With GGA-PBEsol, we obtain for ordered Si₂.₅Ge₀.₅C₂ (space group Cm) a mean atomic volume of 11.9 Å³/atom.
With MACE-MPA-0+D3(BJ) (machine-learned potential), we obtain for ThOHI (space group R-3m) a mean atomic volume of 20.6 Å³/atom.
Calculations on Hg3ZnSe2Te2 (space group Amm2) with GGA-PBEsol yield a mean atomic volume of 29.9 Å³/atom.
With PET-OMat-S (machine-learned potential), we obtain for FeNiP₂Pd₂ (space group P4̄m2) a mean atomic volume of 12.8 Å³/atom.
With PET-OMAD-S (machine-learned potential), we obtain for As₄Ga₅N (space group R3m) a mean atomic volume of 20.3 Å³/atom.
Calculations on N₂STi₂ (space group I4/mmm) with PET-OMAD-S (machine-learned potential) yield a mean atomic volume of 16.3 Å³/atom.
With MS2, we obtain for AgBaCuSr (space group F4̄3m) a mean atomic volume of 29.8 Å³/atom.
With rev-vdW-DF2, we obtain for CaAlSi (space group P4/nmm) a mean atomic volume of 20.8 Å³/atom.
Calculations on γ-P3N5 (space group Imm2) (-1% uniaxial strain along [100]) with r²SCAN yield a mean atomic volume of 9.2 Å³/atom. Experimentally, unstrained P3N5 (Imm2) has a volume of 9.25 Å³/atom (diffraction).
Calculations on Ca₂PoTe (space group P4/mmm) with PET-MAD-S 1.6 (machine-learned potential) yield a mean atomic volume of 33.6 Å³/atom.
Calculations on AgInMn₂Te₄ (space group I4̄2m) with HSE yield a mean atomic volume of 33.3 Å³/atom.
Calculations on InN₄Sc₂Y (space group Pmm2) (+1% biaxial strain in the (010) plane) with SevenNet-0 (machine-learned potential) yield a mean atomic volume of 12.9 Å³/atom.
With GGA-PBEsol, we obtain for Ge₃Mg₂Pd₂SnSr₂ (space group C2) a mean atomic volume of 21.4 Å³/atom.
Calculations on Ti3WAl2 (space group P4/mmm) with optB86b-vdW yield a mean atomic volume of 16.0 Å³/atom.
Calculations on defect stannite ZnIn2Se4 (space group I-42m) with r2SCAN+rVV10 yield a mean atomic volume of 26.9 Å³/atom. Measurements on ZnIn2Se4 (I-4) find a volume of 26.60 Å³/atom (diffraction).
With GGA-PBEsol, we obtain for Hf₂OTi₂ (space group P4/mmm) (-1% uniaxial strain along [110]) a mean atomic volume of 15.5 Å³/atom.
With r²SCAN, we obtain for O₈Si₂TiZr (space group Cmm2) a mean atomic volume of 9.6 Å³/atom.
Calculations on PbSc2GeO6 (space group R3) with GGA-PBEsol yield a mean atomic volume of 12.2 Å³/atom.
Calculations on HfNb3N4 (space group Pmm2) with GGA-PBEsol yield a mean atomic volume of 10.7 Å³/atom.
Calculations on CdHgSe2 (space group R3m) with PET-MAD-S 1.6 (machine-learned potential) yield a mean atomic volume of 29.3 Å³/atom.
With rVV10, we obtain for vanadium ditelluride (VTe₂) (space group P6̄m2) a mean atomic volume of 27.4 Å³/atom. In experiments on VTe2 (C2/m), the volume is 24.47 Å³/atom (diffraction).
Calculations on Gd₂GeNi₂Si (space group P6̄m2) with PBEsol+U yield a mean atomic volume of 18.2 Å³/atom.
With HSE, we obtain for CaNb₂Pt₂ (space group I4/mmm) a mean atomic volume of 20.6 Å³/atom.
With r²SCAN, we obtain for Ag₂GaInS₄ (space group I4̄2m) a mean atomic volume of 23.0 Å³/atom.